* zinc-blende BP (F-43m), +2% uniaxial strain along [111]: HSE06@PBE calculated smallest direct gap 3.955 eV; vs lab value: BP (F-43m): smallest direct gap = 4.25 eV (film, photo- and electroreflectance)
* CLi<sub>2</sub>N<sub>2</sub> (I4/mmm, no. 139), +1% uniaxial strain along [001]: GW (G0W0 from PBEsol) calculated smallest direct gap 5.951 eV
* CMoTi (I-4m2, no. 119): DFT-r2SCAN formation energy -0.5 eV/atom
* S<sub>4</sub>SnTi (I-4, no. 82), on the lattice of ZrSnS4: DFT-PBE (remark: doubtful: it relaxed to a cell whose proportions differ from the given one's by over 8%) calculated band gap 0.9 eV
* NaCl-type SSc, +1.5% uniaxial strain along [110]: DFT-PBEsol density of states within about 0.2 eV of the Fermi level 0.507 states/eV per atom, mean Fermi velocity 7.441 10⁵ m/s, Drude plasma energy (mean over directions) 6.710 eV, resistivity times mean free path, ρλ (mean over directions) 8.616 10⁻¹⁶ Ω m², energy relative to the unstrained cell 1.521 meV/atom, uniaxial stress, positive in tension 1.815 GPa
* shandite-type Ni<sub>3</sub>S<sub>2</sub>Sn<sub>2</sub>, +1.5% biaxial strain in the (0001) plane: DFT (LDA) volume 16 Å³/atom; vs lab value: unstrained Ni3S2Sn2 (R-3m): volume = 16.25 Å³/atom (diffraction)
* hexagonal B<sub>2</sub>Hf, at 2.5 GPa: DFT-PBEsol elastic constant C33 490.7 GPa, elastic constant C44 284.5 GPa, Poisson's ratio (Hill average) 0.139, longitudinal speed of sound in a polycrystal 7.366 km/s, transverse speed of sound in a polycrystal 4.771 km/s, elastic Debye temperature 731.6 K; vs lab value: B2Hf (P6/mmm) at ambient pressure: Poisson's ratio = 0.12 (298 K), Debye temperature = 550 K
* rock-salt AsSc (Fm-3m, no. 225), -1.2% biaxial strain in the (001) plane: MACE-MPA-0 (machine-learned potential) energy relative to the unstrained cell 4.022 meV/atom, mean in-plane stress, positive in tension -2.688 GPa
* α-NbPd<sub>3</sub>: DFT-PBEsol density 11.45 g/cm³, mean distance to the nearest neighbour 2.741 Å, lattice constant a 3.877 Å, lattice constant c 7.957 Å, mean distance from the Pd site to its 12 nearest neighbours 2.765 Å; vs lab value: a = 3.895, c = 7.913 Å (D022)
* tetragonal PbTiO3 (P4mm), -3% biaxial strain in the (001) plane: DFT-PBEsol shear modulus (Hill average) 43.21 GPa, Young's modulus (Hill average) 110.2 GPa, elastic constant C11 215.2 GPa, elastic constant C12 112.2 GPa, elastic constant C13 69.75 GPa, elastic constant C33 56.05 GPa; vs lab value: unstrained PbTiO3 (P4mm): Young's modulus = 81 GPa (298 K), C12 = 101 GPa (single crystal, Brillouin scattering), C13 = 99 GPa (single crystal, Brillouin scattering), C33 = 105 GPa (single crystal, Brillouin scattering); unstrained PbTiO3 (perovskite, P4mm): C11 = 235 GPa (300 K, Brillouin scattering)
* Al<sub>2</sub>TaTi (I4/mmm, no. 139): DFT-PBEsol bulk modulus 144 GPa
* defect chalcopyrite CdGa2Se4 (I-4): GLLB-SC calculated band gap 2.5 eV; vs lab value: band gap = 2.43 eV (defect chalcopyrite, 298 K)
* zinc-blende ZnS (F-43m): PBE+D3 volume 19 Å³/atom; vs lab value: volume = 19.78 Å³/atom (diffraction)
* K (Im-3m), -1% uniaxial strain along [110]: DFT-PBEsol phonon-limited resistivity at 300 K 6 μΩ cm; vs lab value: unstrained K (bcc, Im-3m): resistivity = 6.29 μΩ cm (273 K)
* rock-salt SrS (Fm-3m), +3% shear strain between [001] and [110]: r2SCANh calculated band gap 3.4 eV; vs lab value: unstrained SrS (Fm-3m): band gap = 4.1 eV (298 K)
* BaK<sub>3</sub> (Fm-3m, no. 225): DFT-PBEsol bulk modulus 5 GPa
* zinc-blende SeZn (F-43m, no. 216): DFT-PBE mean electron effective mass 0.09 m_e; vs lab value: electron mass = 0.16 m_e (zone-centre band edge, estimated for 0 K)
* AlGeLi (I4<sub>1</sub>md, no. 109): DFT-PBEsol resistivity times mean free path, ρλ (along c) 25.49 10⁻¹⁶ Ω m²
* fluorite-type BaF<sub>2</sub>: DFT-HSE06 calculated smallest direct gap 8.959 eV; vs lab value: smallest direct gap = 11.0 eV (far-UV reflectance)
* rock-salt SrTe (Fm-3m): DFT-PBEsol density 4.958 g/cm³, mean distance to the nearest neighbour 3.303 Å, lattice constant a 6.606 Å, mean distance from the Te site to its 6 nearest neighbours 3.303 Å; vs lab value: density = 4.83 g/cm³ (rock-salt), a = 6.65 Å (rock salt)
* fluorite-type LaH2 (Fm-3m), -1% biaxial strain in the (001) plane: PET-MAD-S 1.6 (machine-learned potential) lowest optical phonon at the zone centre (negative if imaginary) 809.5 cm⁻¹
* wurtzite AlN (P6<sub>3</sub>mc, no. 186), +0.75% uniaxial strain along [11-20]: DFT-PBEsol volume 11 Å³/atom; vs lab value: unstrained AlN (P63mc): volume = 10.43 Å³/atom (diffraction)
* cubic InP (F-43m, no. 216), -0.75% biaxial strain in the (111) plane: MACE-MPA-0 (machine-learned potential) volume 26 Å³/atom; vs lab value: unstrained InP (F-43m): volume = 25.41 Å³/atom (diffraction)
* fluorite CaF<sub>2</sub>: DFT (LDA) (remark: without LO-TO splitting) highest zone-center phonon frequency 339 cm-1; vs lab value: highest zone-centre phonon = 320 cm⁻¹ (fluorite, Raman spectroscopy)